First-principles data

Calculations on Mn2CuNaF8 [P-1] with DFT (r2SCAN) yield a volume of 12.5 Å³/atom.

With DFT (r2SCAN), we obtain for Al2Ge2O7 [C2/c] a volume of 11.5 Å³/atom. As measured, it has a volume of 11.39 Å³/atom (diffraction).

With HSEsol, we obtain for AgCs2IBr2 [Pnma] a volume of 40.3 Å³/atom.

With DFT (r2SCAN), we obtain for RhNa2GeO6 [R3] a volume of 11.8 Å³/atom.

Calculations on CuNa3F5 [C2/c] with DFT (r2SCAN) yield a volume of 12.6 Å³/atom.

With r2SCAN+rVV10, we obtain for ZrNa2Se3 [C2/m] a volume of 23.5 Å³/atom. As measured, it has a volume of 23.81 Å³/atom (diffraction).

Calculations on Hg2Ag5Cl9 [I4/mmm] with DFT (r2SCAN) yield a volume of 24.4 Å³/atom.

With r2SCAN+rVV10, we obtain for Cu2S [Cmcm] a volume of 15.8 Å³/atom. Experiment gives Cu2S (P43212) a volume of 15.02 Å³/atom (diffraction).

Calculations on FeZnO3 [R3] with r2SCAN+U yield a volume of 10.0 Å³/atom.

With DFT (r2SCAN), we obtain for cubic perovskite BaRuO3 [Pm-3m] (no spin) a volume of 12.8 Å³/atom. In experiments on BaRuO3 (R-3m), the volume is 13.78 Å³/atom (diffraction).

Calculations on GdNi3IrB [Cmmm] with DFT (r2SCAN) yield a volume of 13.1 Å³/atom.

With r2SCAN+rVV10, we obtain for RbCrBr3 [C2/c] a volume of 30.1 Å³/atom.

Calculations on Cr3Si-type HgZr3 with DFT (r2SCAN) yield a volume of 21.8 Å³/atom. Experimentally, it has a volume of 21.48 Å³/atom (diffraction).

With DFT (r2SCAN), we obtain for Ta4Sc5N6 [P-3m1] a volume of 12.7 Å³/atom.

With DFT (PBE), we obtain for HfLu2O5 [C2/c] a volume of 13.9 Å³/atom.

With r2SCAN+rVV10, we obtain for KCON [R-3c] a volume of 13.7 Å³/atom.

With DFT (r2SCAN), we obtain for Zn2Tl5F13 [I4/mmm] a volume of 14.5 Å³/atom.

Calculations on Ir2FeNaO8 [P2/c] with r2SCAN+U yield a volume of 11.6 Å³/atom.

Calculations on CuNaRb2Cl6 [P-3m1] with r2SCAN+rVV10 yield a volume of 26.6 Å³/atom.

Calculations on Ta3Mo2Ni2C3 [I4/mmm] with DFT (r2SCAN) yield a volume of 12.1 Å³/atom.

Calculations on Li4Ni3O6 [C2/m] with DFT (r2SCAN) yield a volume of 8.7 Å³/atom.

Calculations on VCo2O5 [C2/c] with hybrid DFT (HSE06) yield a volume of 11.8 Å³/atom.

With DFT (PBE), we obtain for PtCs2Br6 [Fm-3m] (NM calculation) a volume of 37.6 Å³/atom.

Calculations on LuNi2 Laves phase [Fd-3m] with DFT (PBE) yield a volume of 14.8 Å³/atom. Measurements on it find a volume of 14.81 Å³/atom (diffraction).